Calculated properties

defect chalcopyrite cadmium indium telluride in I-4 by DD-r2SCANH => calculated smallest direct gap 1.879 eV; vs lab value: smallest direct gap = 1.25 eV
triclinic In2GaAuO6 in P-1 by r2SCAN0+SOC => calculated smallest direct gap 4.753 eV
monoclinic magnesium sesquicarbide (Mg2C3) in C2/m, ε_biax = +3% in the (100) plane by TASK => calculated smallest direct gap 2.640 eV
rhombohedral aluminum nitride (AlN) in R3m by hybrid DFT (HSE06) => calculated smallest direct gap 5.562 eV; vs lab value: AlN (F-43m): smallest direct gap = 5.93 eV (film, spectroscopic ellipsometry)
orthorhombic RbKAu2SeS in Amm2, ε_biax = -0.5% in the (001) plane by r2SCAN+SOC => calculated smallest direct gap 2.366 eV
cubic gallium(III) nitride, ε_biax = +2.4% in the (110) plane by HSE12s => calculated smallest direct gap 2.783 eV; vs lab value: unstrained GaN (zincblende, F-43m): band gap = 3.28 eV (0 K)
Sn3Si2Ge in Imm2, -1% biaxial strain in the (001) plane by PBE0-1/3 => calculated smallest direct gap 2.197 eV, energy relative to the unstrained cell 2.066 meV/atom, mean in-plane stress, positive in tension -1.230 GPa
hexagonal CaCdOTe in P63mc by hybrid DFT (HSE06) => calculated smallest direct gap 1.369 eV, hole mass (harmonic mean over directions) 0.314 m_e, shear modulus (Hill average) 23.02 GPa, Young's modulus (Hill average) 59.96 GPa, elastic constant C11 83.46 GPa, elastic constant C12 38.07 GPa